formula & symmetry & system & theory & remark & result & measured \\
\hline
corundum-type dititanium trioxide & No. 167 & - & PBEsol & - & calculated energy gap 0.00 eV & band gap = 0.1 eV \\
rocksalt europium monotelluride & - & - & vdW-DF-cx & the same as its TO mode, since it is a metal in this method & wavenumber of the LO mode at the zone centre 123 cm⁻¹ & EuTe (phase not stated): zone-centre LO phonon = 145 cm⁻¹ (1.8 K, resonant Raman scattering) \\
cubic calcium titanium trioxide & - & - & SCAN & - & formation energy from the elements -3.42 eV per atom & CaTiO3 (β): formation enthalpy = -1660.6 kJ/mol, or -3.4423 eV/atom (298 K) \\
pyrite ferrous disulfide & - & - & PBE+D3 & of the electrons alone, at long wavelengths & refractive index (RI) 4.46; double refraction 0.000 & refractive index = 2.6 (at 550 nm) \\
orthorhombic Ni$_4$B$_3$ & - & - & B3LYP & - & formation energy from the elements -0.16 eV per atom & formation enthalpy = -179.1 kJ/mol (orthorhombic, 298 K) \\
K2S & Fm-3m & - & optB88-vdW & - & formation energy from the elements -1.23 eV per atom & formation enthalpy = -380.7 kJ/mol (298 K) \\
rocksalt lead monoselenide & No. 225 & - & LDA & - & average volume per atom 27.5 A^3/atom & volume = 28.67 Å³/atom (298 K, diffraction) \\
rocksalt rubidium iodide & - & - & PBEsol & - & formation energy from the elements -1.48 eV per atom & formation enthalpy = -334 kJ/mol (cubic, 298 K) \\
T′-Nd2CuO4 & I4/mmm & - & r2SCAN+rVV10 & the highest of several in any direction; with HSE06's ε∞ & wavenumber of the LO mode at the zone centre 630 cm⁻¹ & - \\
monoclinic perovskite bismuth manganese trioxide & No. 15 & - & AM05 & - & a 9.506 Å; b-axis length 5.530 Å; cell length c 9.645 Å; angle between the a and c axes 108.91 degrees & a = 9.552, b = 5.627, c = 9.878 Å (single crystal, 300 K, single-crystal X-ray diffraction, on the paper's own axes) \\
cubic Laves phase yttrium dialuminide & - & - & r2SCAN+D3 & - & formation energy from the elements -0.59 eV per atom & formation enthalpy = -151 kJ/mol (298 K) \\
triclinic cupric tungstate & No. 2 & - & PBEsol & - & Cu spin magnetic moment m$_s$ 0.55 μB & ordered moment = 0.67 μB (triclinic cuproscheelite, for Cu) \\
orthorhombic caesium lead bromide & No. 62 & - & revTPSS & - & G$_{iso}$ 6.72 GPa; Young's modulus of a randomly oriented polycrystal 17.8 GPa; Poisson coefficient ν in the isotropic approximation 0.325; c$_{11}$ 27.3 GPa; c$_{12}$ 9.5 GPa; c$_{13}$ 15.9 GPa & Young's modulus = 15.8 GPa \\
Ga$_3$SmK$_3$B$_{12}$S$_{12}$I & No. 182 & - & RPBE & - & average volume per atom 22.5 A^3/atom & volume = 21.05 Å³/atom (293 K, diffraction) \\
half-Heusler SnPtTi & No. 216 & - & r2SCAN & - & a 6.194 Å & a = 6.16 Å (diffraction) \\
Bi$_2$Ba$_3$TeO$_9$ & No. 165 & using the r²SCAN-relaxed structure & G0W0 from r2SCAN & - & calculated minimum direct band gap 3.75 eV & - \\
Sc$_2$Cu$_2$Sr$_3$O$_5$S$_2$ & No. 139 & - & MS2 & - & average volume per atom 15.2 A^3/atom & volume = 15.42 Å³/atom (diffraction) \\
copper(II) aluminate spinel & - & - & r2SCANh & - & formation energy from the elements -2.57 eV per atom & formation enthalpy = -1824 kJ/mol (powder, DSC of the reaction with CO) \\
Bi$_2$Cs$_3$I$_6$Cl$_3$ & No. 164 & - & BEEF-vdW & - & formation energy from the elements -1.23 eV per atom & - \\
1T-germanium(II) iodide & - & - & LAK & - & a 4.370 Å; cell length c 7.063 Å & a = 4.245 Å (CdI2 type) \\
α-germanium(II) telluride & No. 160 & - & MS2 & - & a 4.153 Å; cell length c 10.428 Å & a = 4.17, c = 10.66 Å (rhombohedral) \\
manganese(II) niobate (MnNb$_2$O$_6$) & No. 60 & - & PBE+U & - & formation energy from the elements -2.87 eV per atom & - \\
CsYCdSe3 & Cmcm & - & r2SCAN0 & - & a 4.272 Å; b-axis length 16.092 Å; cell length c 11.156 Å & a = 4.239, b = 15.819, c = 11.064 Å (153 K, diffraction, on the paper's own axes) \\
B20 rhenium monosilicide & - & - & r2SCAN0 & - & average volume per atom 13.3 A^3/atom & volume = 13.61 Å³/atom (diffraction) \\